Calculated properties

quartz (silicon(IV) oxide) (#154) / r²SCAN+U / mass density: 2.64 g/cc [expt.: density 2.65 g/cm³ (α-quartz (low quartz))]
Cd2CrSbO6 (#14) / GGA-PBE / theoretical min. direct gap: 0.30 eV
chalcopyrite magnesium germanium diarsenide / HSE / net magnetic moment μ: 0.00 μB per atom
spinel LiCo2O4 / r²SCAN+rVV10 / net magnetic moment μ: 0.14 μB per atom
bismuth(III) chloride (#176) / r²SCAN / average volume per atom: 26.7 Å^3/atom [expt.: BiCl3 (Pna21): volume 27.58 Å³/atom (diffraction)]
mercury dibromide (#12) / r²SCAN+D4 / net magnetic moment μ: 0.00 μB per atom
Ca2Ag3Zn14 (R3m) / r²SCAN / net magnetic moment μ: 0.00 μB per atom
Pt2Si (P-62m) / GGA-PBE / bulk modulus: 202 GPa
Ba2Ge (P-62m) / r²SCAN+rVV10 / mass density: 5.09 g/cc / E_coh: 3.46 eV atom⁻¹ / N(EF): 0.02 per eV per atom
SrCuIO6 (#149) / r²SCAN+rVV10 / net magnetic moment μ: 0.00 μB per atom
α-diiron trioxide / r²SCAN / average volume per atom: 10.0 Å^3/atom [expt.: volume 10.04 Å³/atom (diffraction)]
RbLiMnO2 (P-4m2) / r²SCAN / average volume per atom: 16.2 Å^3/atom
LaAgGa (#44) / r²SCAN / mass density: 7.43 g/cc / energy relative to competing phases: -5 meV/atom / E_coh: 3.78 eV atom⁻¹ / N(EF): 0.44 per eV per atom
KVMoO6 (#8) / r²SCAN+rVV10 / average volume per atom: 14.2 Å^3/atom
TlNbO4 (#15) / r²SCAN / E_form: -1.99 eV atom⁻¹
Sn2(BF4)F3 (Ima2) / r²SCAN+rVV10 / mass density: 4.15 g/cc / E_coh: 4.67 eV atom⁻¹
PrRu3B2 (#191) / GGA-PBE (remark: 4f moments left out) / net magnetic moment μ: 0.00 μB per atom
K2Na4O3 (#164) / r²SCAN+rVV10 / E_form: -1.25 eV atom⁻¹
Cs2CuFeF6 (#225) / r²SCAN+U / theoretical Eg: 0.73 eV
CaReF6 (#148) / r²SCAN / E_form: -3.06 eV atom⁻¹
CoUO4 (Imma) / r²SCAN+U / maximum local magnetic moment: 2.57 μ_B / saturation magnetisation μ_0M_s: 0.00 T / ferromagnetic stabilization energy relative to the lowest competing magnetic order: -1 meV per magnetic atom
NiPt5Cu4 (#77) / GGA-PBE / E_form: -0.09 eV atom⁻¹
Li7Mn4N8 (P3m1), double counting: following, kelvin: 600 / PBEsol+DMFT at 600 K, paramagnetic / DMFT spectral gap in the paramagnetic state: 0.0 eV / largest long-lived local moment along one axis in paramagnetic DMFT: 2.8 μ_B / largest DMFT instantaneous local moment m_inst along the spin quantisation axis: 3.13 μ_B
HoBi2O4I (P4/mmm) / GGA-PBE / mass density: 8.52 g/cc / energy relative to competing phases: -39 meV/atom
Na2Cu2ZrS4 (#12) / DD-r²SCANH with spin-orbit coupling / DD-r2SCANH minimum direct gap minus fundamental gap: 0.00 eV
Sr2AuBi (Fm-3m), no spin / r²SCAN+rVV10 / bulk modulus: 41 GPa
K2FeVS4 (#93) / HSE / average volume per atom: 25.4 Å^3/atom
KLa2Cl5 (I4/mcm) / r²SCAN / theoretical min. direct gap: 0.33 eV
PtSnS (#29) / GGA-PBE / mass density: 9.63 g/cc / E_coh: 4.49 eV atom⁻¹ [expt.: PtSnS (orthorhombic): density 10.06 g/cm³ (X-ray density)]
Co2TeO6 (#149) / r²SCAN+rVV10 (remark: the magnetic order is undecided) / net magnetic moment μ: 0.44 μB per atom
Na2CoTe2 (#72), double counting: following, kelvin: 600 / PBEsol+DMFT at 600 K, paramagnetic / DMFT band gap in the paramagnetic phase: 1.7 eV / largest long-lived local moment along one axis in paramagnetic DMFT: 2.8 μ_B / largest DMFT instantaneous local moment m_inst along the spin quantisation axis: 2.84 μ_B
AcMoBO6 (P21) / HSE / theoretical Eg: 5.32 eV